We ran PBE on ordered MgS₀.₅Se₀.₅ (P3m1) (at 2 GPa) (remark: without LO-TO splitting) and found that its maximum zone-center phonon frequency (no LO-TO splitting) is 341 cm-1.
We ran GLLB-SC on ordered GeS₀.₅Se₀.₅ (P2₁/m) and found that its average electron effective mass is 0.28 m_e.
As measured, ZrP2 (distorted PbCl2 type, orthorhombic, Pnma) has a = 6.493, b = 3.512, c = 8.743 Å (Pnma setting, powder XRD, on the paper's own axes). As measured, unstrained ZrP2 (Pnma) has a density of 5.098 g/cm³ (X-ray). We ran PBE on ZrP₂ (Pnma) (+1% [010] uniaxial strain) and found that its cell length a is 6.490 Å, its b-axis length is 3.556 Å, its unit cell dimension c is 8.785 Å, its mass density is 5.019 g/cm³, its average nearest-neighbor distance ⟨d_NN⟩ is 2.606 Å and its smallest first-neighbour distance of zirconium is 2.712 Å.
When a sheet of NbSe2 is calculated with PBEsol, the work function is 5.57 eV.
When HfVTiN₃ (P3m1) (keeping the HfZrTiN₃ lattice) is calculated with PBEsol, the DOS near E_F (about ±0.2 eV) is 0.557 states/eV per atom.
When AlBAs₂ (R3m) is calculated with SevenNet-l3i5 (machine-learned potential), the elastic tensor component C44 is 30.36 GPa, the Poisson's ratio ν_H in the Hill approximation is 0.302, the Vickers hardness predicted by an empirical model is 5.005 GPa, the v_L (polycrystal) is 5.324 km/s, the transverse wave speed c_T in a polycrystalline solid is 2.836 km/s and the Debye temperature derived from elastic moduli is 354.1 K.
When Co₂HfSi₂ (I4/mmm) (+0.8% [001] uniaxial strain) is calculated with PET-OMAD-S (machine-learned potential), the lowest zone-center optical phonon frequency (negative if imaginary) is 131.6 cm-1.
When FeNiB₂ (Pmn2₁) (ε_biax = -2.4% in the (001) plane) is calculated with PBE, the volume is 7.7 A^3/atom.